Computed values

formula, space group, case, functional, remark, average volume per atom [Å3/atom], experiment
Mo2Sn2C, No. 194, -, PBEsol, -, 16.6, -
GaAlS3, Cmc21, -1.5% biaxial strain in the (010) plane, PET-OMAD-S+D3(BJ) (machine-learned potential), -, 18.1, -
CsRbLi2SnO4, P-1, -, PBEsol, -, 16.8, -
In2Ga3P4As, No. 8, uniaxial strain ∥ [100]: +1%, HSE06, -, 22.9, -
triclinic CuWO4, -, (001) in-plane biaxial strain of -1.2%, PBEsol, -, 10.9, unstrained CuWO4 (P-1): volume 11.10 Å³/atom (diffraction)
Mn3Sn, No. 225, uniaxial strain ∥ [001]: -4.5%, OFR2, not the ground state; doubtful, 14.0, unstrained Mn3Sn (P63/mmc): volume 15.77 Å³/atom (diffraction)
VCrB2, No. 38, (001) in-plane biaxial strain of +2.25%, PBEsol, -, 8.8, -
RbPbBi, No. 186, -, N12, -, 43.4, -
Mo4Al, No. 87, -, LDA, -, 15.0, -
CrCo3S6, R-3, -, MACE-MPA-0 (machine-learned potential), -, 15.3, -
Y2CoFeCSi2, No. 8, -, PBEsol, -, 14.9, -
ScSeF, No. 59, -, SevenNet-l3i5+D3(BJ) (machine-learned potential), -, 19.5, -
MoV2N, No. 129, -, PET-OMat-S (machine-learned potential), -, 11.7, -
Co3Ni3Ge2Si4, No. 6, under 8 GPa pressure, BEEF-vdW, -, 11.6, -
Sc3PdNi2, P4/mmm, -, HSE06, -, 16.4, -
In3As2Sb, Immm, -, r²SCAN, -, 24.7, -
NaTaO3, Cmcm, -, PBEsol, -, 11.8, NaTaO3 (Pnma): volume 12.54 Å³/atom (diffraction)
Sr2ScNbO6, C2/m, -, HSE06, -, 13.1, -
Sr2TeBr2, No. 166, -, rev-vdW-DF2, -, 36.8, -
AuCu2Mg, No. 119, -, BEEF-vdW, -, 15.4, -
AgH4WNTe4, No. 82, -, LDA, -, 19.7, -
TiPtS4, P-3m1, -, r2SCAN+D3(BJ), -, 19.1, -
MgHg4STe4, No. 119, -, SevenNet-l3i5 (machine-learned potential), -, 34.4, -
Nb5In3, No. 65, -, HISS, -, 18.8, -
Na2AgAuTe2, No. 40, -, r²SCAN, -, 26.6, -
In3P2Sb, No. 139, under 3 GPa pressure, PBEsol, -, 22.0, -
RuCu3Ga5, No. 119, under 10 GPa pressure, CHGNet 0.3.0 (machine-learned potential), doubtful: it relaxed to a cell whose proportions differ from the given one's by over 8%, 14.9, -
CrNiF6, No. 148, -, SevenNet-0 (machine-learned potential), -, 13.3, -
C10H6O6, C2/c, at 6 GPa, BEEF-vdW, -, 8.6, "C10H6O6 (C2/c) at ambient pressure: volume 10.47 Å³/atom (296 K, diffraction)"
LuTiNO2, No. 74, -, PBEsol, -, 11.1, -
Ti2TaAlIr4Pt8, No. 42, -, PBEsol, -, 14.6, -
Nb6V, No. 148, -, PET-OMAD-S (machine-learned potential), -, 16.9, -